HSE06+BSE run on rhombohedral β-CuCNS finished: ground-state direct-exciton binding energy = 0.321 eV, lowest optically allowed excitonic transition energy = 3.543 eV, BSE refractive index at 589 nm = 2.410
r²SCAN run on tetragonal PbCu2O2 (I41/amd, #141) finished: volume = 15.0 A^3/atom [measured: PbCu2O2 (C2/c): volume = 15.08 Å³/atom (diffraction)]
r²SCAN run on orthorhombic Sc2HfN2 (Immm, #71) finished: unit-cell parameter a = 3.197 Å, cell parameter along the b axis = 4.482 Å, density ρ = 7.063 g/cm³, mean nearest-neighbour distance = 2.212 Å, average distance from Hf to its 4 nearest neighbors = 2.245 Å
mBEEF run on Ni3In2Se2 shandite, -2.25% equibiaxial strain in (11-20) finished: density of electronic states g(E) within roughly 0.2 eV on either side of the Fermi level = 0.459 states/eV per atom
r²SCAN run on fluorite-type PtAl2 (remark: without LO-TO splitting) finished: maximum zone-center phonon frequency (no LO-TO splitting) = 297 cm⁻¹
RPA@r2SCAN run on Pd2B (P63/mmc) finished: formation energy = -0.12 eV per atom
r²SCAN run on hexagonal WNb3C4 (P-6m2, #187) finished: volume = 11.3 A^3/atom
r2SCAN+D3(BJ)-ATM run on fergusonite LaNbO4 (C2/c), +1% biaxial strain in the (010) plane finished: calculated min. direct gap = 4.362 eV [measured: unstrained LaNbO4 (monoclinic fergusonite, C2/c): band gap = 4.35 eV (powder, UV-vis diffuse reflectance)]
EAM (force field) run on tetragonal TaMo4 (I4/m, #87), +1.2% equibiaxial strain in (001) finished: lowest Γ-point phonon frequency excluding acoustic modes (imaginary reported as negative) = 135.3 cm⁻¹
PBEsol+DMFT run on tetragonal TaIrRhAl (I-4m2, #119) finished: calculated energy gap = 0.00 eV
HSE06+D3(BJ) run on monoclinic VF2Cl2 (P2/c, #13), at 6 gigapascals finished: magnetization M = 0.20 μB/atom
r²SCAN run on orthorhombic K2Li2SnTe4 (C222, #21) finished: formation energy = -0.93 eV per atom
PBEsol run on tetragonal Zr2CuSn (P4/mmm, #123) finished: density of electronic states g(E) within roughly 0.2 eV on either side of the Fermi level = 0.839 states/eV per atom, mean Fermi velocity ⟨vF⟩ = 3.467 10⁵ m/s, Voigt–Reuss–Hill shear modulus = 40.03 GPa, modulus of elasticity (Hill average) = 107.8 GPa, elastic modulus C11 = 145.4 GPa, elastic modulus C12 = 88.83 GPa
LAK run on rhombohedral Sb2S2Te (R3m, #160) finished: calculated energy gap = 0.93 eV
LDA run on CoPtSi4 (P4/mmm) (remark: doubtful) finished: density of electronic states g(E) within roughly 0.4 eV on either side of the Fermi level = 0.249 states/eV per atom
MS1 run on MnC2N2S2 (P-1) (remark: doubtful: it includes the strain energy of another functional's geometry) finished: formation energy = -0.01 eV per atom
OFR2 run on tetragonal Ti2MoNbC4 (P4mm, #99) finished: density of electronic states g(E) within roughly 0.2 eV on either side of the Fermi level = 0.366 states/eV per atom
PBEsol run on trigonal SnGeSiO6 (P312, #149), -1.5% equibiaxial strain in (0001) finished: strain energy = 6.818 meV/atom, mean in-plane stress σ∥ (positive = tensile) = -7.666 GPa
LDA run on rhombohedral Ge3In2S6 (R3m, #160) finished: density of electronic states g(E) within roughly 0.4 eV on either side of the Fermi level = 0.167 states/eV per atom
PET-OMAD-S (machine-learned potential) run on tetragonal In4PAs2Sb (P-42m, #111) finished: Voigt–Reuss–Hill shear modulus = 24.32 GPa, modulus of elasticity (Hill average) = 63.15 GPa, elastic modulus C11 = 74.02 GPa, elastic modulus C12 = 41.36 GPa, elastic modulus C13 = 41.70 GPa, elastic modulus C33 = 71.89 GPa
HISS run on CuBiS2 (Pnma), at 3 GPa finished: calculated min. direct gap = 1.835 eV [measured: CuBiS2 (Pnma) at ambient pressure: band gap = 1.65 eV]
HSE12 run on tetragonal Fr2WOCl5 (I4mm, #107), +1% equibiaxial strain in (001) (remark: doubtful: the average over energy may be far from the value at the Fermi level itself, and can even change the other way) finished: density of electronic states g(E) within roughly 0.2 eV on either side of the Fermi level = 0.502 states/eV per atom
r2SCAN+SOC run on Ca4LaYSe6 (C2/m) (remark: doubtful: it includes the strain energy of another functional's geometry) finished: formation energy = -2.24 eV per atom
rMGGAC run on KLi3O2 (Pn-3m) finished: electron band mass = 0.57 m_e